Calculated properties

Q: What does HSE06 give for Nb4Cu in C2/m?
A: The volume is 16.9 Å³ per atom.

Task: estimate the r2SCAN result for Be4CdS2Se3 in Imm2, No. 44 (uniaxial strain ∥ [010]: -1.5%).
Answer: volume 17.8 Å³ per atom

Q: What does LDA give for Ga2In4As3Sb3 in P3m1, No. 156 (uniaxial strain ∥ [1-100]: +1%)?
A: The volume is 28.9 Å³ per atom.

Task: estimate the PET-MAD-S 1.6 (machine-learned potential) result for YLaMg4 in F-43m, No. 216 (biaxially strained by -4.5% in the (110) plane).
Answer: volume 25.4 Å³ per atom

Task: estimate the GFN1-xTB (tight binding) result for 4H-germanium (biaxially strained by +1.2% in the (11-20) plane).
Answer: volume 24.7 Å³ per atom
Experiment gives unstrained Ge (Fd-3m) a volume of 22.64 Å³/atom (298 K, diffraction).

Task: estimate the LDA result for K2CdO2 in I4/mmm.
Answer: volume 19.3 Å³ per atom
As measured, K2CdO2 (Pbcn) has a volume of 19.20 Å³/atom (diffraction).

Task: estimate the r2SCAN result for Cd3BeS4 in P-43m, No. 215.
Answer: volume 22.1 Å³ per atom

Q: What does BEEF-vdW give for Al2GaInN4 in C2/m, No. 12 (at p = 2.5 GPa)?
A: The volume is 9.8 Å³ per atom.

Q: What does PBEsol give for SnLa2PbO6 in R3, No. 146?
A: The volume is 16.0 Å³ per atom.

Q: What does EAM (force field) give for Pd4W in I4/m, No. 87?
A: The volume is 15.5 Å³ per atom.

Task: estimate the rigid-ion Morse (force field) result for Sr6ZrO8 in Fm-3m.
Answer: volume 17.7 Å³ per atom

Q: What does PBEsol give for In3Ru in P42/mnm, No. 136 (uniaxial strain ∥ [110]: +1.6%)?
A: The volume is 22.2 Å³ per atom.

Task: estimate the r2SCAN result for B5Bi2As2Sb in R3m (+1% biaxial strain in the (0001) plane).
Answer: volume 17.6 Å³ per atom

Task: estimate the CHGNet 0.3.0 (machine-learned potential) result for tetragonal calcium wolframate.
Answer: volume 13.6 Å³ per atom
When CaWO4 (I41/a) is measured, the volume is 13.03 Å³/atom (diffraction).

Task: estimate the PBEsol result for WNiF6 in R-3, No. 148.
Answer: volume 13.0 Å³ per atom

Q: What does r²SCAN-L give for GaIn2AsPSb in P1, No. 1?
A: The volume is 27.7 Å³ per atom.

Task: estimate the HSE06 result for Ru3Nb in R-3m, No. 166.
Answer: volume 14.2 Å³ per atom

Task: estimate the HSE06+D3 result for H2HgNCl in Pmma, No. 51 (uniaxial strain ∥ [010]: -1%).
Answer: volume 15.1 Å³ per atom

Task: estimate the SevenNet-l3i5 (machine-learned potential) result for Ni3Ir3Fe3VNb2 in P-1, No. 2.
Answer: volume 13.2 Å³ per atom

Q: What does r²SCAN+SOC give for Ga2AlLa3Ba3Si3 in C2, No. 5?
A: The volume is 30.5 Å³ per atom.

Q: What does r2SCAN give for GeV2C2Sn in P3m1, No. 156?
A: The volume is 16.0 Å³ per atom.

Q: What does PBEsol give for W5Y in P2/m, No. 10?
A: The volume is 16.9 Å³ per atom.

Q: What does PBEsol give for B2CSe in I-42d?
A: The volume is 9.7 Å³ per atom.

Task: estimate the PET-OMat-S (machine-learned potential) result for CuAuSrGe2 in I-4m2, No. 119.
Answer: volume 20.6 Å³ per atom

Q: What does rMS-RPBEl give for ScLuLa6O2 in Fm-3m, No. 225 (biaxially strained by +1% in the (001) plane)?
A: The volume is 27.5 Å³ per atom.

Q: What does HSE06 give for W3Al2V in P4/mmm, No. 123?
A: The volume is 14.8 Å³ per atom.

Q: What does HSE06 give for PdNiCa2 in Immm, No. 71?
A: The volume is 21.2 Å³ per atom.

Q: What does PBEsol give for RuNi2Cu in P-6m2 (-0.5% biaxial strain in the (11-20) plane)?
A: The volume is 11.5 Å³ per atom.

Q: What does PBEsol give for Ga2B2AsBi3 in C2, No. 5?
A: The volume is 23.2 Å³ per atom.

Q: What does PET-OMat-S (machine-learned potential) give for Hf4FeNi in P4/mmm?
A: The volume is 17.7 Å³ per atom.

Task: estimate the r²SCAN+D3(BJ) result for SnCdAgCuS2Se2 in P1, No. 1.
Answer: volume 24.0 Å³ per atom

Q: What does r2SCAN give for Mg2ZnN2 in I4/mmm (at 8 GPa)?
A: The volume is 11.2 Å³ per atom.